Computed values

compound  symmetry  system  functional  remark  result  observed
MnTiLa2O6  #225  -  MS2  -  DOS near E_F (about ±0.2 eV) 0.284 states/eV per atom; spin polarization near E_F -96.35 %; maximum local spin moment 1.365 μ_B  -
Ge2MoCrTe6  -  sheet, +2% in-plane biaxial strain  DFT (PBE)  -  avg. NN distance r_NN 2.644 Å; separation of the outermost nuclei along the surface normal 3.411 Å; shortest Ge nearest-neighbour distance 2.417 Å; longest Ge–neighbour distance in the first coordination sphere 2.657 Å  -
Al2B3N4Sb  #8  pressure: 4.5 GPa  DFT-LDA  -  DOS near E_F (about ±0.2 eV) 0.099 states/eV per atom  -
BiPb2AsO6  #123  -  DFT (PBEsol)  -  DOS near E_F (about ±0.2 eV) 0.167 states/eV per atom  -
TiVGe2Si2  C2  -  r2SCAN meta-GGA  -  DOS near E_F (about ±0.2 eV) 0.341 states/eV per atom  -
TaLaCa2O6  #25  pressure: 2 GPa  DFT (PBEsol)  doubtful  hole effective mass (harmonic mean over directions) 3.128 m0  -
Ti3WGe3Si5  P2  -  r2SCAN meta-GGA  -  DOS near E_F (about ±0.4 eV) 0.303 states/eV per atom  -
NiPtZr2  #123  -  PET-OMat-S (machine-learned potential)  -  E_f -0.6 eV per atom  -
GaBNP  #187  -  HSE06@PBE  -  computed E_g 1.3 eV  -
Pb7S2Se5  R-3m  -  DFT (PBEsol)  doubtful  hole effective mass (harmonic mean over directions) 0.113 m0  -
ZnP4  #14  -  r2SCAN meta-GGA  doubtful: the gap is so narrow that the bands may be inverted  hole effective mass (harmonic mean over directions) 0.206 m0  -
SnHgNAs  #156  -  DFT (PBE)  -  lowest optical phonon frequency at Γ (imaginary shown as negative) 35.98 cm⁻¹  -
Cd5S3Se2  #8  -  r2SCAN meta-GGA  -  average electron effective mass 0.12 m0  -
Sn4InCuAu2  #10  -  PET-OMat-S (machine-learned potential)  -  atomic volume 24 Å^3/atom  -
cinnabar-type HgSe  #154  -  DFT-LDA  -  atomic volume 24 Å^3/atom  HgSe (F-43m): volume 27.98 Å³/atom (diffraction)
SnCd2SiN4  #7  shear strain of +3% between the [010] and [001] directions  r²SCAN+rVV10  -  hole effective mass (harmonic mean over directions) 0.507 m0  -